First-principles data

NaBiS2 (I41/amd) by vdW-DF-cx => mean atomic volume 23.7 Å³ per atom
Ag3CuCl4 (R-3m) by GGA-PBE => mean atomic volume 20.7 Å³ per atom
TiSn (P63mc) by GGA-PBEsol => mean atomic volume 23.3 Å³ per atom
Ce3In (Pm-3m) by DFT-LDA => mean atomic volume 24.8 Å³ per atom
Pb2AlNbO6 (P4/mmm), +2% (100) biaxial strain by PET-OMAD-S (machine-learned potential) => mean atomic volume 12.5 Å³ per atom
Sr2ZrTiO6 (P4/mmm) by GGA-PBEsol => mean atomic volume 13.0 Å³ per atom
Fe3TlTe3 (P63/m) by PET-OMat-S (machine-learned potential) => mean atomic volume 24.2 Å³ per atom [measured: volume = 22.84 Å³/atom (diffraction)]
Mn6SnGeC2 (P4/mmm) by GGA-PBE => mean atomic volume 11.3 Å³ per atom
KLaHf2O6 (Fm-3m) by GGA-PBEsol => mean atomic volume 13.6 Å³ per atom
tungstenite (WS2) (P63/mmc) by rev-vdW-DF2 => mean atomic volume 18.0 Å³ per atom [measured: volume = 17.68 Å³/atom (diffraction)]
Y2AgO4 (I4/mmm), at 16 GPa by PET-OMAD-S (machine-learned potential) => mean atomic volume 11.8 Å³ per atom
InGaO3 (R32) by GGA-PBE => mean atomic volume 11.6 Å³ per atom [measured: InGaO3 (P63/mmc): volume = 11.42 Å³/atom (diffraction)]
Pb2ZrTiO6 (R3m) by MACE-MPA-0+D3(BJ) (machine-learned potential) => mean atomic volume 13.7 Å³ per atom
TiV4Si3 (I4/mcm), +1.2% biaxial strain in the (001) plane by MACE-MPA-0 (machine-learned potential) => mean atomic volume 13.6 Å³ per atom
NiAgSi4 (P4/mmm), -2% (001) biaxial strain by GGA-PBEsol => mean atomic volume 15.2 Å³ per atom
Cu4TiS4 (I-42m), at 20 GPa by DFT-LDA => mean atomic volume 14.1 Å³ per atom
SnPb3Te4 (Pm-3m) by r²SCAN => mean atomic volume 34.3 Å³ per atom
PtCuAl (P3m1) by EAM (force field) (remark: doubtful: it relaxed to a cell whose proportions differ from the given one's by over 8%) => mean atomic volume 14.0 Å³ per atom
InAlN2 (P3m1), -0.5% (0001) biaxial strain by PBE+D3 => mean atomic volume 12.9 Å³ per atom
Ta2O5 (Pmmn) by PET-MAD-S 1.6 (machine-learned potential) => mean atomic volume 13.8 Å³ per atom [measured: Ta2O5 (Pmmm): volume = 12.73 Å³/atom (diffraction)]
L10 TiGa, -2.4% (001) biaxial strain by PET-MAD-S 1.6 (machine-learned potential) => mean atomic volume 15.0 Å³ per atom
Cd2SeTe (Cm), -1% (001) biaxial strain by GGA-PBEsol => mean atomic volume 30.8 Å³ per atom
ScInGa2O6 (P-3m1) by GGA-PBE => mean atomic volume 11.8 Å³ per atom
ZrSi3C2Ge2 (R3m), at 8 GPa by GGA-PBEsol => mean atomic volume 14.0 Å³ per atom